First-principles data

At the HSE06 hybrid DFT level, C substituting for N (site 1 of 6) in Ga2AlN3 in P3m1 (16.7% C) (remark: doubtful) shows a theoretical max. energy gap near EF of 1.119 eV, a total spin moment ms of the cell of 0.120 μB and a maximum atom-resolved spin moment of 0.062 μB. When Ga2AlN3 (alloy, P63mc) is measured, the band gap is 4.09 eV (film, photoluminescence peak).
At the PBE+D3 level, the cubic cadmium(II) sulfide (110) surface in No. 216 (10.3 Å slab) shows an electron affinity of 4.1 eV. As measured, CdS (P63mc) has an electron affinity of 4.5 eV (approximate value).
According to GGA-PBEsol, a neutral As-on-P antisite in In3P2As in Imm2 (30-atom cell) has an average outward breathing displacement of the defect's nearest neighbours of 0.063 Å and a maximum host-atom displacement Δr_max of 0.067 Å.
According to PET-OMat-S (machine-learned potential), the TaNbRu₂ (110) surface in No. 123 (8.7 Å slab) has a surface energy γ of 2.3 J m-2.
According to GGA-PBE, the (100) surface of Ni2MnGa in I4/mmm (5.6 Å film) has a density of electronic states g(E) within roughly 0.2 eV on either side of the Fermi level of 0.671 states/eV per atom, a spin polarization ratio near the Fermi energy of -30.27 % and a maximum atom-resolved spin moment of 3.826 μB.
At the TPSS level, Al at the Ge position (site 2 of 2) in Zr₃Ge₃N₈ in No. 5 (1 in every 6 substituted) (remark: doubtful: it includes the strain energy of another functional's geometry) shows a ΔE_sub of -1.3 eV.
At the WC level, WTiO₄ in No. 119 (remark: doubtful: it includes the strain energy of another functional's geometry) shows a formation enthalpy of -2.5 eV per atom.
According to GGA-PBEsol, TaNbC2 in Pmma has a unit-cell parameter a of 5.307 Å, a unit-cell edge length b of 3.088 Å and a lattice parameter c of 5.347 Å.
According to GGA-PBEsol, CdAlGaS₄ in No. 82 has a theoretical band gap Eg of 2.4 eV.
At the SevenNet-0 (machine-learned potential) level, Sr3CaPd4In2 in P1 shows a B0 of 48 GPa.
According to r2SCAN meta-GGA, the (110) surface of MnFeCo2 in P4mm (6.9 Å film) (remark: doubtful: it includes the strain energy of another functional's geometry) has a surface energy γ of 1.6 J m-2.
At the GGA-PBEsol level, the InGaNSb (11-20) surface in No. 156 (3.9 Å slab) shows a mean nearest-neighbour distance of 2.083 Å, a film thickness t from the outermost nuclear positions of 3.262 Å and a min. internuclear distance of 1.833 Å.